Simulation summary

- PtNi7 (P-6m2), +1.2% biaxial strain in the (0001) plane: HSE06 (remark: doubtful: the cells may be in different spin or electronic states, so their differences needn't come from the stated change) magnetization M 0.77 μB/atom
- ordered In0.6Al0.4As0.2Sb0.8 (No. 5): r²SCAN strong-absorption edge at α = 10 × 10⁴ cm⁻¹ 1.855 eV, reflectivity at 589 nm 44.69 %, refractive index at 589 nm 4.612, k at 589 nm 1.363, refractive index at 193 nm 0.857, k at 193 nm 2.248
- Ru2Co2Cu (I4mm): PET-OMat-S (machine-learned potential) elastic stiffness constant C44 143.8 GPa, Hill-averaged Poisson ratio 0.275, longitudinal sound velocity vl (polycrystalline) 5.686 km/s, shear sound speed (polycrystalline) 3.166 km/s, elastic-constant Debye temperature TD 456.1 K
- cinnabar (HgS) (P3221), at 0.5 GPa: HSE06+D3 calculated band gap 2.44 eV; vs measured: HgS (P3221) at ambient pressure: band gap 2.0 eV
- CoAu5 (No. 123), ε_biax = +1.5% in the (001) plane, all other strains zero: r²SCAN+rVV10 (remark: doubtful: the run may have ended in a false, metastable or unconverged electronic or spin state) density of states within about 0.2 eV of the Fermi energy 0.686 states/eV per atom, spin polarisation in the vicinity of the Fermi level -62.71 %, maximum local spin moment 2.103 μB, total energy per atom referenced to zero strain 35.80 meV per atom, avg. in-plane stress (+ = tension) 4.929 GPa
- Cu2MnGeS4 (I-42m): r²SCAN average volume per atom 19.0 A^3/atom
- LuCr2AlO6 (No. 146): HSEsol effective mass of electrons 1.63 mₑ
- ordered MnCoPdGa0.5Al0.5 (No. 115): PBEsol formation energy -0.32 eV/atom
- TiSn3O8 (No. 71): HSE06 (remark: doubtful) effective mass of electrons 0.43 mₑ
- SrAg2GeSi (No. 107): r²SCAN density of states within about 0.2 eV of the Fermi energy 0.288 states/eV per atom
- ZrO2 (Pca21), -3% biaxial strain in the (010) plane: rigid-ion Morse (force field) total energy per atom referenced to zero strain 36.53 meV per atom, avg. in-plane stress (+ = tension) -17.61 GPa
- Zr2TiCo2Si3 (No. 36), (001) biaxial strain, ε = -1%: r²SCAN lattice parameter a 3.718 angstrom, b lattice parameter 9.831 angstrom, unit cell dimension c 12.75 angstrom, calculated density 6.162 g/cm³, mean NN distance 2.408 angstrom, smallest first-neighbour distance of silicon 2.223 angstrom
- Mn2Pt (P-3m1), at 20 GPa: BEEF-vdW density of states within about 0.2 eV of the Fermi energy 0.712 states/eV per atom, spin polarisation in the vicinity of the Fermi level 59.33 %, maximum local spin moment 3.442 μB
- ordered Sn0.75Si0.75Ge0.5C (No. 8), (001) biaxial strain, ε = -0.8%: LDA density of states within about 0.4 eV of the Fermi energy 0.130 states/eV per atom
- NpNi2Sn2 (No. 139): PBEsol+SOC magnetization M 0.00 μB/atom
- ordered PbCdS1.75Se0.25 (No. 156): PBEsol formation energy -0.45 eV/atom
- Ba3HfZr2As6 (No. 12): HISS average volume per atom 26.7 A^3/atom
- ordered Li2Si0.5Ge0.5S3 (No. 8), (001) biaxial strain, ε = +3%: vdW-DF-cx average volume per atom 20.8 A^3/atom
- Mn2Rh3Sb (No. 164), (0001) biaxial strain, ε = -1.5%: r²SCAN average volume per atom 14.7 A^3/atom
- MgPb3Sn2S6 (P3m1), -1.5% biaxial strain in the (0001) plane: SG4 total energy per atom referenced to zero strain 2.397 meV per atom, avg. in-plane stress (+ = tension) -1.114 GPa
- ZnMg2S3 (No. 156): r²SCAN average volume per atom 21.5 A^3/atom
- SnTiMoS6 (No. 156): HSEsol+SOC calculated band gap 0.00 eV
- ordered Ga0.875Al0.125Te0.25Se0.75 (No. 156), [1-100] axis strained uniaxially by +2%: MN12-SX calculated band gap 1.36 eV
- NbW3S5Te3 (No. 156), (0001) biaxial strain, ε = -1.5%: HSE06+D3(BJ) calculated band gap 0.00 eV
- Hf2FeSi (No. 63): PBEsol formation energy -0.62 eV/atom
- Pt3NiGe4 (No. 6): PET-OMat-S (machine-learned potential) bulk modulus B 136 GPa
- FeHgO (C2/m), no spin: r²SCAN calculated band gap 0.00 eV
- MgNbOsAl (F-43m): LDA average volume per atom 15.0 A^3/atom
- CaPbTl2Se2Br2 (No. 160), sheared by +3.6% between the [0001] and [11-20] axes: optB88-vdW calculated band gap 1.20 eV
- TiNiCuAl (No. 164): HSE06 calculated band gap 0.00 eV
- CdMg2ZnS4 (P3m1), P3m1 order with 40% unlike pairs: BLYP (remark: doubtful: it includes the strain energy of another functional's geometry) total energy with respect to the P3m1 configuration with 20% unlike-atom pairs -0.655 meV per atom
- Ta5Au (C2/m): r²SCAN density of states within about 0.2 eV of the Fermi energy 0.744 states/eV per atom